Experimentally, unstrained LaAlO3 (perovskite, R-3c) has a band gap of 5.6 eV. When rhombohedral LaAlO3 [R-3c] (+1% biaxial strain in the (10-10) plane) is calculated with DFT (PBEsol), the theoretical lowest direct bandgap is 3.786 eV. When Ca3Sc3Ge2TaO14 [P321, trigonal] (on the lattice of Ca3Sc3Si2TaO14) is calculated with HSE06 hybrid DFT, the theoretical lowest direct bandgap is 6.054 eV. We ran DFT-LDA on AuCa2O2Cl [R-3m, rhombohedral] (+1% biaxial strain in the (0001) plane) and found that its theoretical lowest direct bandgap is 2.708 eV. We ran mBJ on Ba3SnS4 [P4/mmm] and found that its theoretical lowest direct bandgap is 1.452 eV. We ran HSE06+D3 on LiSbO2 [P2_1/m, monoclinic] and found that its theoretical lowest direct bandgap is 4.349 eV. In experiments on unstrained CuGaS2 (chalcopyrite, I-42d), the band gap is 2.43 eV (direct). We ran evGW@r2SCAN on chalcopyrite CuGaS2 [I-42d] (-0.75% uniaxial strain along [100]) and found that its theoretical lowest direct bandgap is 2.099 eV. We ran MS-B86bl on CsVCl6 [F-43m] and found that its theoretical lowest direct bandgap is 1.360 eV. We ran r2SCANh on CdAg2SiS2Se2 [C2, monoclinic] and found that its theoretical lowest direct bandgap is 1.821 eV and its optical transition energy (median) is 6.210 eV. Experiment gives unstrained CsBr (CsCl type, Pm-3m) a band gap of 7.3 eV (mostly low-temperature values). We ran DFT-LDA on caesium bromide [Pm-3m, cubic] (on the lattice of TlBr) and found that its theoretical lowest direct bandgap is 3.888 eV. We ran evGW0@r2SCAN on BaYLiTe3 [P21/m] and found that its theoretical lowest direct bandgap is 1.995 eV. When C7H5BrTe2 [P21] is calculated with PBEsol+D3(BJ), the theoretical lowest direct bandgap is 0.540 eV. We ran HSE06 hybrid DFT on TlSe-type In0.5Ga0.5Se [I4/mcm, tetragonal] (+2.4% biaxial strain in the (001) plane) and found that its theoretical lowest direct bandgap is 0.471 eV, its strain energy is 4.842 meV per atom and its average in-plane stress (tensile positive) is 1.177 GPa. We ran GLLB-SC on zinc tungsten oxide [P2/c, monoclinic] (at 5 GPa) and found that its theoretical lowest direct bandgap is 4.972 eV. We ran HSE06 hybrid DFT on Cd6S5Te [R3] (at 4.5 GPa) and found that its theoretical lowest direct bandgap is 2.084 eV. We ran MGGAC on CdCa2BaSi2O8 [P-3m1, trigonal] (on the lattice of BaCa2MgSi2O8) and found that its theoretical lowest direct bandgap is 5.866 eV. When ordered Sn0.5Si0.5O2 [P312, trigonal] (-1.5% biaxial strain in the (0001) plane) is calculated with SCAN+rVV10 (remark: doubtful: the cell's symmetry or starting geometry may have kept it from a lower structure), the theoretical lowest direct bandgap is 2.431 eV. When AuCs2Sb [Cmcm, orthorhombic] is calculated with HSE06 hybrid DFT, the theoretical lowest direct bandgap is 1.834 eV and the hole effective mass mh* harmonically averaged over directions is 1.262 mₑ. We ran r2SCAN+D4 on C8H5ClN4 [P-1, triclinic] and found that its theoretical lowest direct bandgap is 3.022 eV. Experiment gives TiRbPO5 (Pna21) at ambient pressure an optical gap of 3.44 eV (along a, polarized transmission). When TiRbPO5 [Pna2_1, orthorhombic] (at 10 GPa) is calculated with LDA+U, the theoretical lowest direct bandgap is 3.814 eV. When ordered PbSe0.75Te0.25 [R3m, rhombohedral] is calculated with r2SCAN+rVV10, the theoretical lowest direct bandgap is 1.384 eV. When Zn2Cd2SeTe3 [P-4m2, tetragonal] is calculated with PBEsol0, the theoretical lowest direct bandgap is 2.194 eV and the optical transition energy (median) is 5.881 eV. We ran LC-ωPBE on TiZn2Ag4GeS8 [C2, monoclinic] (on the lattice of Ag4Zn2TiGeSe8) and found that its theoretical lowest direct bandgap is 7.428 eV. When 1T-platinum(IV) sulfide (+3.38% shear strain between [1-100] and [0001]) is calculated with r2SCAN+D3(BJ)-ATM, the theoretical lowest direct bandgap is 1.065 eV. We ran HSEsol on AlGa4InSb6 [Pmm2, orthorhombic] and found that its theoretical lowest direct bandgap is 0.716 eV and its optical transition energy (median) is 3.725 eV. When I2Br [C2, monoclinic] (+0.5% uniaxial strain along [100]) is calculated with HSE06+D3 (remark: doubtful: it relaxed to a cell whose proportions differ from the given one's by over 8%), the theoretical lowest direct bandgap is 2.531 eV, the hole effective mass mh* harmonically averaged over directions is 1.172 mₑ, the strain energy is 0.164 meV per atom and the uniaxial stress σ (positive in tension) is 0.005 GPa. In the lab, unstrained SiO2 (P42/mnm) shows an optical gap of 8.75 eV (single crystal, 290 K, optical absorption threshold). When silicon dioxide [Cc, monoclinic] (+1.5% biaxial strain in the (001) plane) is calculated with HSE06 hybrid DFT, the theoretical lowest direct bandgap is 7.344 eV. When carbon diselenide [P4_2/mnm, tetragonal] is calculated with GW (G0W0 from r2SCAN), the theoretical lowest direct bandgap is 4.492 eV. We ran HSE06 hybrid DFT on Mn6Te5S [R3, rhombohedral] (+0.8% uniaxial strain along [11-20]) and found that its theoretical lowest direct bandgap is 1.678 eV, its largest atomic spin magnetic moment is 4.550 μB, its strain energy is 0.321 meV per atom and its uniaxial stress σ (positive in tension) is 0.532 GPa. When GeCO4 [I-4, tetragonal] is calculated with HSE06 hybrid DFT, the theoretical lowest direct bandgap is 7.517 eV, the Hill shear modulus is 43.81 GPa, the polycrystalline Young's modulus (Hill) is 107.6 GPa, the C11 is 132.3 GPa, the C12 is -1.35 GPa and the C13 is 56.96 GPa. We ran DFT (PBEsol) on Ag3P11 [Cm, monoclinic] (at 3 GPa) and found that its theoretical lowest direct bandgap is 1.069 eV. We ran HSE06 hybrid DFT on InAl3P4S12Se4 [P1, triclinic] and found that its theoretical lowest direct bandgap is 3.262 eV, its hole effective mass mh* harmonically averaged over directions is 0.961 mₑ and its optical transition energy (median) is 7.131 eV. We ran mTASK on TiZrMg2O6 [R3, rhombohedral] and found that its theoretical lowest direct bandgap is 4.902 eV.